First-principles data

crystal	symmetry	system	measured	theory	result
wurtzite ZnO	P63mc	+1.2% biaxial strain in the (0001) plane	unstrained ZnO (P63mc): density = 5.61 g/cm³ (theoretical density); unstrained ZnO (zincite, P63mc): a = 3.25, c = 5.19 Å	PBEsol	length of lattice vector a 3.270 angstrom; c 5.150 angstrom; D_calc 5.667 g/cm³; nearest-neighbor distance averaged over all atoms 1.978 angstrom; minimum distance from Zn to its nearest neighbors 1.978 angstrom; maximum first-shell Zn–neighbour separation r_max 1.985 angstrom
fluorite-type Al₂Pt	-	at 4.5 GPa	Al2Pt (Fm-3m) at ambient pressure: density = 7.963 g/cm³ (X-ray); Al2Pt (cubic, Fm-3m) at ambient pressure: a = 5.922 Å	PBEsol	length of lattice vector a 5.837 angstrom; D_calc 8.316 g/cm³; nearest-neighbor distance averaged over all atoms 2.528 angstrom; minimum distance from Pt to its nearest neighbors 2.528 angstrom; maximum first-shell Pt–neighbour separation r_max 2.528 angstrom; relative volume change -2.992 %
3R-CaSi₂	-	-	a = 3.825, c = 15.882 Å (3-layer polytype, powder X-ray diffraction); CaSi2 (C12, R-3m): density = 2.5 g/cm³	PBEsol	length of lattice vector a 3.810 angstrom; c 15.67 angstrom; D_calc 2.435 g/cm³; nearest-neighbor distance averaged over all atoms 2.622 angstrom; minimum distance from Ca to its nearest neighbors 3.059 angstrom; maximum first-shell Ca–neighbour separation r_max 3.097 angstrom
alpha-quartz GeO2	P3221	-	a = 4.987, c = 5.652 Å (α-quartz type, 299 K), density = 4.228 g/cm³ (α-quartz type, 298 K)	PBEsol	length of lattice vector a 4.987 angstrom; c 5.691 angstrom; D_calc 4.253 g/cm³
rhombohedral BaO₃Ti	-	-	a = 5.654, c = 6.954 Å (diffraction); BaO3Ti (phase not stated): density = 5.9 g/cm³ (described as isotropic)	PBEsol	length of lattice vector a 5.635 angstrom; c 6.923 angstrom; D_calc 6.102 g/cm³; nearest-neighbor distance averaged over all atoms 2.063 angstrom
alpha-Ti	-	at 5 GPa	Ti (P63/mmc) at ambient pressure: density = 4.5 g/cm³ (wire); Ti (α, hcp, P63/mmc) at ambient pressure: a = 2.95, c = 4.683 Å	PBEsol	length of lattice vector a 2.858 angstrom; c 4.521 angstrom; D_calc 4.972 g/cm³; nearest-neighbor distance averaged over all atoms 2.798 angstrom; minimum distance from Ti to its nearest neighbors 2.798 angstrom; maximum first-shell Ti–neighbour separation r_max 2.858 angstrom
CaMg2Sb2	P-3m1	-	a = 4.649, c = 7.561 Å (polycrystal, powder X-ray diffraction), density = 3.95 g/cm³ (Al2CaSi2 type, direct density measurement)	PBEsol	length of lattice vector a 4.643 angstrom; c 7.460 angstrom; D_calc 3.960 g/cm³; nearest-neighbor distance averaged over all atoms 2.920 angstrom; minimum distance from Mg to its nearest neighbors 2.843 angstrom; maximum first-shell Mg–neighbour separation r_max 2.912 angstrom
B2 AgSc	Pm3̄m, no. 221	-	a = 3.412 Å (CsCl type, 298 K)	PBEsol	length of lattice vector a 3.382 angstrom; D_calc 6.562 g/cm³; nearest-neighbor distance averaged over all atoms 2.929 angstrom
rhombohedral CNNaO	R3m, no. 160	+1.5% biaxial strain in the (0001) plane	unstrained CNNaO (F5_1 type, R3m): density = 1.937 g/cm³; unstrained CNNaO (R3m): a = 3.576, c = 15.1 Å	r2SCAN	length of lattice vector a 3.614 angstrom; c 14.97 angstrom; D_calc 1.913 g/cm³; nearest-neighbor distance averaged over all atoms 1.507 angstrom; minimum distance from N to its nearest neighbors 1.187 angstrom; maximum first-shell N–neighbour separation r_max 1.187 angstrom
InBN2	P-4m2	-2% biaxial strain in the (001) plane	-	PBEsol	length of lattice vector a 2.860 angstrom; c 4.719 angstrom; D_calc 6.607 g/cm³; nearest-neighbor distance averaged over all atoms 1.760 angstrom; minimum distance from In to its nearest neighbors 2.109 angstrom; maximum first-shell In–neighbour separation r_max 2.109 angstrom
α-AlF₃	R3̄c, no. 167	-3% biaxial strain in the (0001) plane	unstrained AlF3 (VF3 type, R-3c): a = 4.925, c = 12.448 Å; unstrained AlF3 (trigonal, R-3c): density = 3.1 g/cm³	PBEsol	length of lattice vector a 4.797 angstrom; c 12.65 angstrom; D_calc 3.318 g/cm³; nearest-neighbor distance averaged over all atoms 1.806 angstrom; minimum distance from Al to its nearest neighbors 1.806 angstrom; maximum first-shell Al–neighbour separation r_max 1.806 angstrom
hexagonal close-packed Mg	-	-	a = 3.209, c = 5.21 Å (298 K), density = 1.74 g/cm³ (cast)	PBEsol	length of lattice vector a 3.178 angstrom; c 5.146 angstrom; D_calc 1.793 g/cm³; nearest-neighbor distance averaged over all atoms 3.160 angstrom; avg. distance from Mg to its 12 NNs 3.169 angstrom